DFT results

Q: What does HSE give for Rb2ZrClBr5 [I4mm]?
A: The calculated smallest direct gap is 3.958 eV and the median energy of the optical transitions is 9.096 eV.

Task: estimate the HSE result for HgPb4S3Se2 [I4/mmm].
Answer: calculated smallest direct gap 1.372 eV

Q: What does r²SCAN+D4 give for C4I2F6Te [C2/c]?
A: The energy of formation is -0.82 eV/atom.

Task: estimate the GGA-PBEsol result for Zr4TiTaN6 [Amm2] ((100) in-plane biaxial strain of -2%).
Answer: density of states within about 0.4 eV of the Fermi level 0.341 states/eV per atom, energy relative to the unstrained cell 17.69 meV/atom and mean in-plane stress, positive in tension -12.80 GPa

As measured, YPt3 (Pm-3m) has a volume of 16.93 Å³/atom (diffraction).
Q: What does rev-vdW-DF2 give for L12 YPt3 [Pm-3m]?
A: The volume is 17.3 Å³/atom.

Task: estimate the LDA result for In2Zn2O5 [P-3m1].
Answer: volume 11.4 Å³/atom

Task: estimate the r²SCAN result for stannite-type Cu2ZnSiS4.
Answer: onset of strong absorption (10 per μm) 2.972 eV, reflectance at 589 nm 23.61 %, refractive index at 589 nm 2.889, extinction coefficient at 589 nm 0.054, refractive index at 193 nm 2.408 and extinction coefficient at 193 nm 1.490

Q: What does GGA-PBEsol give for CaYFe2O5 [P4/mmm]?
A: The bulk modulus is 130 GPa.

Q: What does GGA-PBEsol give for Al2Se3 [Pna21] (remark: doubtful)?
A: The mean electron mass is 0.13 m_e.

As measured, unstrained YbMn2Ge2 (I4/mmm) has a volume of 17.89 Å³/atom (diffraction).
Q: What does r²SCAN give for YbMn2Ge2 [I4/mmm] ((001) in-plane biaxial strain of +1.6%) (remark: not the ground state)?
A: The volume is 19.1 Å³/atom.

Task: estimate the revTPSS result for Mg2HfZrIr2Ga2 [P-4m2].
Answer: calculated band gap 0.00 eV

Task: estimate the MACE-MPA-0 (machine-learned potential) result for Tl2BiO5 [C2/c].
Answer: volume 15.7 Å³/atom

Q: What does SevenNet-0 (machine-learned potential) give for ZnB4O7 [Cmcm]?
A: The energy of formation is -2.28 eV/atom.

Task: estimate the PBEsol+D3(BJ) result for Cu3N [Pm-3m].
Answer: longitudinal speed of sound in a polycrystal 5.595 km/s, transverse speed of sound in a polycrystal 2.636 km/s and elastic Debye temperature 375.3 K

Task: estimate the LDA result for Pb3STeSe [C2/m] ((100) in-plane biaxial strain of +1.2%).
Answer: mean electron mass 0.12 m_e

Q: What does vdW-DF give for Mg2Zr2Mn [I4/mmm] ([110] axis strained uniaxially by -2%)?
A: The density of states within about 0.2 eV of the Fermi level is 0.774 states/eV per atom.

Q: What does r²SCAN give for AlB2-type TaB2 [P6/mmm] (at the lattice parameters of MoB2)?
A: The mean distance to the nearest neighbour is 1.966 Å and the mean distance from the Ta site to its 12 nearest neighbours is 2.409 Å.

Q: What does HSE12 give for KNbSe3 [Pm-3m]?
A: The calculated band gap is 0.00 eV.

Task: estimate the HSE result for InGeTe3 [P-31m] (+1% biaxial strain in the (0001) plane, other dimensions held).
Answer: calculated band gap 0.84 eV

Task: estimate the HSEsol result for Nb7Pt [R-3m].
Answer: calculated band gap 0.00 eV

Task: estimate the HISS+SOC result for W2B [I4/mcm] (under 3 GPa pressure).
Answer: density of states within about 0.2 eV of the Fermi level 0.376 states/eV per atom

Task: estimate the PBE0 result for Au2CdGeS4 [Pmn21] (remark: doubtful).
Answer: extinction coefficient at 589 nm 0.000

Q: What does EAM (force field) give for Fe7Co9 [I4/mmm]?
A: The volume is 11.3 Å³/atom.

Q: What does HSE12s give for Hf6C [P-31m]?
A: The density of states within about 0.2 eV of the Fermi level is 0.430 states/eV per atom.

Q: What does GGA-PBEsol give for LiAg3Cd2Ge2S4Se4 [C2]?
A: The volume is 23.5 Å³/atom.

Task: estimate the r²SCANh result for ZnY2SiN4 [I-42m].
Answer: calculated smallest direct gap 2.850 eV

Experimentally, unstrained C18H10Cl2O2S2 (P-1) has an optical gap of 2.08 eV (295 K, optical spectroscopy).
Q: What does TASK give for C18H10Cl2O2S2 [P-1] ([100] axis strained uniaxially by -2.4%)?
A: The calculated band gap is 1.55 eV.

Task: estimate the TM result for Sb4TeSe3Br4 [P3m1].
Answer: hole mass (harmonic mean over directions) 0.858 m_e

Task: estimate the MACE-MPA-0 (machine-learned potential) result for Mg5CuNi2O8 [P4/mmm].
Answer: elastic constant C44 109.8 GPa, Poisson's ratio (Hill average) 0.249, longitudinal speed of sound in a polycrystal 7.964 km/s, transverse speed of sound in a polycrystal 4.602 km/s and elastic Debye temperature 715.2 K

Q: What does GGA-PBEsol give for VZn3 [P63/mmc]?
A: The density of states within about 0.2 eV of the Fermi level is 0.707 states/eV per atom and the largest spin moment on one atom is 0.788 μB.

Task: estimate the GGA-PBEsol result for Ti3Au2In [P4/mmm] (under 4 GPa pressure).
Answer: volume 16.6 Å³/atom

Task: estimate the GGA-PBEsol result for Pd3Pt2Ni3 [R3m] (under 4 GPa pressure).
Answer: calculated band gap 0.00 eV